Computed values

## orthorhombic CrI₂, two-dimensional (2D) nanosheet, 2-layer
PBE+D3(BJ) results
largest atomic spin magnetic moment: 3.439 μB

## YSc₂In₃N₆ (space group C2/m), (100)-oriented surface, 13.9 Å thick film
GGA-PBEsol results
E_vac − E_VBM: 4.4 eV

## SnGeSi (space group Pm), neutral Sn monovacancy (next to 2 Ge, 1 Si and 1 Sn), 24 atoms per supercell, pure elements as reference
PBE+rVV10L results
remark: doubtful: it includes the strain energy of another functional's geometry
ΔEf: 2.3 eV

## ordered In₀.₇₅Ga₀.₂₅S (space group P3m1), Hg incorporated on the In sublattice (site 1 of 3), site fraction 1/12
PBE+D3(BJ) results
remark: doubtful: the moment doesn't fit the electron count, so bands are partly filled on this k-mesh
net μ_spin per cell: 0.555 μB
largest atomic spin magnetic moment: 0.034 μB

## LaAlSi (space group I4₁md)
GGA-PBE results
unit cell dimension a: 4.324 angstrom
cell length c: 14.68 angstrom
experiment: a = 4.306, c = 14.664 Å (single crystal, 150 K, single-crystal X-ray diffraction)

## Pb₄FeRuTa₂O₁₂ (space group I4/mmm)
HSE results
largest atomic spin magnetic moment: 3.976 μB

## CaCo2Ge2 (space group I4/mmm)
GGA-PBE results
unit cell dimension a: 3.978 angstrom
cell length c: 10.37 angstrom
mass density: 6.134 g cm⁻³
average nearest-neighbour interatomic distance: 2.496 angstrom
shortest interatomic distance: 2.339 angstrom
experiment: a = 4, c = 10.33 Å

## rock-salt InN (space group Fm-3m)
revPBE+D3(BJ) results
atomic volume: 13 Å³ per atom
experiment: InN (P63mc): volume 15.39 Å³/atom (diffraction)